Calculated properties

crystal & space group & case & method & remark & result & experiment \\
\hline
Ag1 Al3 Co1 Ni1 & P3m1, No. 156 & - & PET-OMat-S (machine-learned potential) & - & volume 13.4 Å³/atom & - \\
R8 germanium & - & substitutional tin atom (Sn$_\text{Ge}$) (site 1 of 2), 3.12% Sn & RPBE & - & density of states within about 0.4 eV of the Fermi level 0.152 states/eV per atom & - \\
Ti2CoCu & P21/m & - & LDA & - & energy of formation -0.19 eV/atom & - \\
wurtzite GaN & P63mc & (10-10) surface, 11.2 Å film & PBE & - & ionization energy 5.66 eV & GaN (P63mc): ionisation energy 7.5 eV (p-type; sum of electron affinity and band gap) \\
O14 Sn1 Ti3 Y4 & R$\bar{3}$m, No. 166 & - & TPSS & - & mean electron mass 1.64 m_e & - \\
cinnabar-type mercury(II) selenide & - & - & PET-MAD-S 1.6 (machine-learned potential) & - & volume 28.0 Å³/atom & HgSe (F-43m): volume 27.98 Å³/atom (diffraction) \\
Al2 B1 Ga1 N1 P3 & Amm2, No. 38 & carbon substituting for nitrogen (C$_\text{N}$), 1 in 4 & r2SCAN & doubtful: it includes the strain energy of another functional's geometry & substitution energy 2.55 eV & - \\
Sb1 Sc1 Se1 Te2 & Cm, No. 8 & free-standing 2D crystal, 1 layer & PBE+D3(BJ) & - & cleavage energy 0.43 J/m2 & - \\
Mg1 Se2 Zn1 & P3m1, No. 156 & (11$\bar{2}$0) slab, 8.2 Å film & PBEsol & - & electron affinity 3.66 eV & - \\
Ca1 Cu1 P1 & P6$_3$/mmc, No. 194 & mercury substituting for copper (Hg$_\text{Cu}$), 1 in 8 & r2SCAN+SOC & doubtful: it includes the strain energy of another functional's geometry & substitution energy 1.46 eV & - \\
IrAsI & P3m1 & - & PBE & - & density of states within about 0.2 eV of the Fermi level 0.451 states/eV per atom; mean Fermi velocity 5.610 10⁵ m/s & - \\
Ge2 Si5 Sn1 & Amm2, No. 38 & - & HSE06 & doubtful: it includes the strain energy of another functional's geometry & energy of mixing from Ge3Si5 and Sn3Si5 in the Amm2 structure 13.56 meV/atom & - \\
alpha-gallium sesquioxide & - & (0001) slab, 4.5 Å film & PBE & - & ionization energy 6.18 eV & - \\
Al3InGa2TeSe5 & - & sheet & PBE & doubtful & electron affinity 3.83 eV & - \\
CsCl-type iron rhodium & - & (110) slab, 6.3 Å film & PBEsol & - & surface energy 2.22 J/m2 & - \\
GeSSe & - & sheet & optB86b-vdW & doubtful & ionization energy 6.06 eV & - \\
cubic perovskite SrFeO3 & Pm-3m & - & PBE & - & theoretical band gap 0.00 eV & SrFeO3 (Pm-3m): band gap 0.0 eV (film, ellipsometry) \\
Cd1 Hg2 Te5 Zn2 & Cm, No. 8 & neutral tellurium vacancy (V$_\text{Te}$) (next to 2 Hg and 2 Zn), 30-atom cell, from the pure elements & PBEsol & doubtful: it includes the strain energy of another functional's geometry & defect formation energy 1.61 eV & - \\
Li1 Na1 Nb1 O6 Ta1 & R3, No. 146 & - & PBE & - & hole mass (harmonic mean over directions) 2.496 m_e; energy of mixing from NaLiNb2O6 and NaLiTa2O6 in the R3 structure 2.170 meV/atom & - \\
ScAg & - & (110) film, about 12 Å thick & PBE & - & density of states within about 0.2 eV of the Fermi level 1.017 states/eV per atom & - \\
L10 NiFe & P4/mmm, No. 123 & - & PET-OMat-S (machine-learned potential) & - & volume 11.2 Å³/atom & volume 11.49 Å³/atom (diffraction) \\
Be2SiGeAs4 & I-4 & - & PBE & - & hole mass (harmonic mean over directions) 0.190 m_e; shear modulus (Hill average) 54.41 GPa; Young's modulus (Hill average) 130.7 GPa; highest zone-centre vibration of the computed cell 538.9 cm⁻¹; energy of mixing from BeGeAs2 and BeSiAs2 in the I-42d structure 0.634 meV/atom; Poisson's ratio (Hill average) 0.201 & - \\
C1 O8 Si3 & C2, No. 5 & - & r2SCAN & - & energy of formation -2.46 eV/atom & - \\
RbFeS2 & C2/c & (001) surface, 4.8 Å film & PBEsol & - & ionization energy 4.46 eV & - \\
AlH3 & Pnnm & Ge substituting for Al (site 2 of 2), 8.33% Ge & AM05 & doubtful & net spin moment of the cell 0.275 μB; largest spin moment on one atom 0.050 μB & - \\
Hf1 O4 Sn1 & C2/m, No. 12 & - & PBEsol & - & volume 13.8 Å³/atom & - \\
wolframite-type magnesium wolframate & - & - & HSE06 & - & theoretical smallest direct gap 4.818 eV & optical gap 4.17 eV (at an unstated temperature, by ultraviolet–visible spectroscopy, on a sample made by solid-state reaction) \\
Br1 Cs2 I1 & P4/mmm, No. 123 & - & HSE06@PBE & - & theoretical band gap 4.65 eV & - \\
BiSbSTe2 & R3m & sheet, 1 layer & PBEsol+D3(BJ) & doubtful & ionization energy 4.79 eV & - \\
S4 Ta1 W1 & Cm, No. 8 & free-standing 2D crystal, 1 layer & r2SCAN+D3(BJ)-ATM & - & energy of formation -1.06 eV/atom & - \\
Al2 Ga1 P3 & I$\bar{4}$m2, No. 119 & (100) slab, 3.9 Å film & HSE06@PBE & - & theoretical band gap 2.95 eV & - \\
elemental silicon (Si) & - & (001) slab, 9.6 Å film, hydrogen-capped & PET-OMat-S (machine-learned potential) & - & surface energy relative to the bulk and H2 molecules 0.384 J/m² & - \\